Simulation summary

| compound | space group | case | method | remark | result | lab value |
|---|---|---|---|---|---|---|
| WVSi4 | Cmmm | +0.5% uniaxial strain along [100] | PBEsol | - | calculated E_gap 0.0 eV | - |
| YLi2 | Fd-3m | - | LDA | - | K0 28 GPa | - |
| moganite (silicon(IV) oxide) | C2/c | - | non-SCC DFTB (tight binding) | - | volume 13 Å³ per atom | volume = 12.67 Å³/atom (298 K, diffraction) |
| ordered SnS1.5Te0.5 | - | isolated sheet, on the lattice of W2S3Te | RPBE | doubtful: the cells may differ in a second way, such as a distortion that only some of them made, so their differences needn't come from the stated change | calculated E_gap 0.0 eV | - |
| NbLiS3 | R-3 | -1.5% uniaxial strain along [1-100] | PBEsol | - | unit cell dimension a 6.081 angstrom; lattice constant c 17.41 angstrom; volumetric mass density 3.470 g/cm3; mean nearest-neighbour (NN) spacing 2.365 angstrom; shortest bond length from S to its first coordination sphere 2.330 angstrom; distance from S to its farthest first-shell neighbor 2.589 angstrom | - |
| Ta2Co12P7 | P-6 | - | SevenNet-0 (machine-learned potential) | - | K0 216 GPa | - |
| Al4PAs3 | Cm | on the lattice of Ga4PAs3 | PBE | - | calculated Eg (direct) 1.768 eV | - |
| CsBiNb2O7 | P4/mmm | - | PBEsol | - | volume 15 Å³ per atom | - |
| hexagonal close-packed titanium | - | -1% biaxial strain in the (0001) plane | PBE | - | out-of-plane strain normal to (0001) 0.835 % | - |
| SnPbSeTe | R3m | -2.4% biaxial strain in the (0001) plane | PBEsol | - | volume 29 Å³ per atom | - |
| ordered RuGe0.25Si0.75 | R3 | -1.5% biaxial strain in the (0001) plane | PET-OMAD-S+D3(BJ) (machine-learned potential) | - | volume 13 Å³ per atom | - |
| SnAg3 | Pm-3m | - | PET-OMAD-S (machine-learned potential) | - | shear modulus (VRH average) 22.99 GPa; polycrystalline Young's modulus (Hill) 64.44 GPa; C11 131.4 GPa; C12 98.05 GPa; C44 28.49 GPa; Poisson's ratio (Hill) 0.402 | SnAg3 (Pmmn): Young's modulus = 75 GPa (nanoindentation) |